- CeYCo6B4 (P6/mmm): PET-OMat-S (machine-learned potential) bulk modulus B0 200 GPa
- hcp Mg: PET-OMat-S (machine-learned potential) cell volume per atom 22.7 Å^3/atom; vs measured: volume 23.24 Å³/atom (diffraction)
- AlH3 (Pnnm): DFT-PBEsol calculated energy gap 3.02 eV; vs measured: AlH3 (R-3c): optical gap 3.72 eV (powder, UV-vis diffuse reflectance absorption edge)
- α-CaF2: AM05 cell volume per atom 13.5 Å^3/atom; vs measured: volume 13.58 Å³/atom (diffraction)
- Al4GaYN6 (Cm, no. 8): DFT-PBE me* 0.27 m0
- Fe12Lu2P7 (P-6, no. 174): DFT-PBE lattice parameter a 8.907 Å, unit-cell parameter c 3.617 Å
- zinc-blende CdTe (F-43m), -0.75% biaxial strain in the (001) plane: PBEsol+D3 cell volume per atom 32.7 Å^3/atom; vs measured: unstrained CdTe (F-43m): volume 34.01 Å³/atom (diffraction)
- NbWO5 (Pmc21): DFT-PBEsol ΔHf -2.28 eV/atom
- cubic double perovskite BiBa2SbO6, under biaxial strain of +1.2% in the (001) plane: HSE06@PBE calculated energy gap 2.61 eV
- Nb2MgSr3O9 (P-3m1, no. 164), [11-20] axis strained uniaxially by +0.5%: RPBE me* 0.70 m0
- VTa2C3 (C2/c, no. 15): DFT (LDA) (remark: doubtful: it includes the strain energy of another functional's geometry) ΔHf -0.63 eV/atom
- Cs2HfS3 (P21/m), -1.5% uniaxial strain along [001]: GLLB-SC calculated energy gap 3.06 eV